Bi2O2Se (I4/mmm, #139), -1.5% uniaxial strain along [001] by PBEsol (remark: without LO-TO splitting) → highest phonon wavenumber at q = 0 (without LO–TO splitting) 442 cm^-1
TiZrSr2O6 (I4/m, #87), -2.25% uniaxial strain along [110], other dimensions held by PET-MAD-S 1.6+D3(BJ) (machine-learned potential) → strain-induced change in total energy 6.410 meV per atom, uniaxial stress σ (positive in tension) -7.345 GPa
WSO6 (P4/mmm, #123), at 3 GPa by PBEsol → unit-cell edge length a 3.688 Å, c 6.985 Å, density ρ 5.450 g/cm3, mean nearest-neighbour (NN) spacing 1.752 Å, S-site bond length averaged over the 6 nearest neighbours 1.762 Å
trigonal Te (P3121), +2% uniaxial strain along [1-100] by SevenNet-l3i5+D3(BJ) (machine-learned potential) (remark: without LO-TO splitting) → highest phonon wavenumber at q = 0 (without LO–TO splitting) 104 cm^-1 [experiment: unstrained Te (trigonal, P3121): highest zone-centre phonon = 140 cm⁻¹ (300 K, Raman scattering)]
PbSiO3 (Pm-3m, #221), +1.6% biaxial strain in the (111) plane by PBE → average electron effective mass 0.26 m_0
Cu5Ag3O4 (Cm, #8) by PBEsol → cell volume per atom 14.1 Å^3/atom
CdCu2SiSe4 (I-4, #82) by PBE+D3(BJ) → average electron effective mass 0.06 m_0
Cu3LiO8 (Amm2, #38) by PBE → density ρ 3.901 g/cm3, mean nearest-neighbour (NN) spacing 1.772 Å, unit-cell edge length a 7.650 Å, b lattice parameter 3.079 Å, c 11.77 Å, Li-site bond length averaged over the 6 nearest neighbours 2.155 Å
PtSe2, nanosheet by PBE → E_vac − E_CBM 4.36 eV
CoBaSO (Cmcm, #63) by RPBE → density of states within about 0.2 eV of the Fermi energy 0.383 states/eV per atom, DOS spin polarization near E_F -92.40 %, highest spin magnetic moment among all atomic sites 2.318 μ_B [experiment: ordered moment = 2.75 μB (for Co, at 3.5 K, by neutron diffraction, on a powder)]
Cd4PTe2Br (Pmm2, #25) by optB88-vdW (remark: doubtful: the gap is so narrow that the bands may be crossed or inverted) → calculated E_g^dir 0.190 eV
Pt2GeSi (Pmc21), -3% biaxial strain in the (001) plane by MACE-MPA-0 (machine-learned potential) → strain-induced change in total energy 20.37 meV per atom, average in-plane stress (tensile positive) -6.822 GPa